{"compound": "Al2NP", "space_group": "Pmc21", "system": "(010)-plane biaxial strain: -1%", "method": "PBEsol", "calculated band gap [eV]": 0.41}
{"compound": "Na2H6GeO6", "space_group": "R-3", "method": "r2SCAN0", "calculated smallest direct gap [eV]": 7.368}
{"compound": "In4P3Sb", "space_group": "Pmm2", "method": "PBEsol", "calculated band gap [eV]": 0.00}
{"compound": "CrAlH6", "space_group": "R-3", "method": "HSE06+BSE", "binding energy of the lowest direct exciton [eV]": 1.443}
{"compound": "Hg2ZnSeTe2", "space_group": "Imm2", "system": "uniaxial strain ε = -1.2% along [100]", "method": "PET-OMAD-S (machine-learned potential)", "energy relative to the unstrained cell [meV/atom]": 0.538, "uniaxial stress, positive in tension [GPa]": -0.492}
{"compound": "stannite CuZn2InS4", "system": "uniaxial strain ε = +1.6% along [110]", "method": "PET-MAD-S 1.6 (machine-learned potential)", "remark": "without LO-TO splitting", "highest zone-center phonon [cm-1]": 325}
{"compound": "alpha-MoTe2", "system": "uniaxial strain ε = -0.5% along [0001]", "method": "DD-r2SCANH", "calculated band gap [eV]": 1.09, "experiment": "unstrained MoTe2 (2H, P63/mmc): band gap = 1.0 eV"}
{"compound": "KCaClBr2", "space_group": "Cmcm", "method": "TM", "formation energy [eV/atom]": -2.25}
{"compound": "ZnSnSeO6", "space_group": "P312", "method": "r²SCAN", "static dielectric constant": 15.8}
{"compound": "K2SbBr5", "space_group": "C2", "method": "optB88-vdW", "remark": "doubtful: it includes the strain energy of another functional's geometry", "formation energy [eV/atom]": -1.44}
{"compound": "CaHe2SnF6", "space_group": "Fm-3m", "method": "PET-MAD-S 1.6 (machine-learned potential)", "bulk modulus [GPa]": 55}
{"compound": "Lu2Y2GaN5", "space_group": "R-3m", "method": "SevenNet-l3i5 (machine-learned potential)", "lowest optical phonon at the zone centre (negative if imaginary) [cm⁻¹]": 58.79}
{"compound": "rock-salt ZrN", "space_group": "Fm-3m", "method": "GW (G0W0@PBEsol)", "density of states within about 0.2 eV of the Fermi level [states/eV per atom]": 0.315, "mean Fermi velocity [10⁵ m/s]": 10.74}
{"compound": "CdZn2S3", "space_group": "I-4m2", "system": "(001)-plane biaxial strain: +1.5%", "method": "PBEsol", "hole mass (harmonic mean over directions) [m_e]": 0.342, "energy relative to the unstrained cell [meV/atom]": 1.992, "mean in-plane stress, positive in tension [GPa]": 1.079}
{"compound": "Lu2Ge2O7", "space_group": "C2/m", "method": "HSE06", "lowest optical phonon at the zone centre (negative if imaginary) [cm⁻¹]": 63.18}
{"compound": "YCo4Sn", "space_group": "Cmmm", "method": "HSEsol", "density of states within about 0.4 eV of the Fermi level [states/eV per atom]": 0.371, "spin polarisation near the Fermi level [%]": -17.84, "highest zone-centre vibration of the computed cell [cm⁻¹]": 302.1, "largest spin moment on one atom [μB]": 2.080}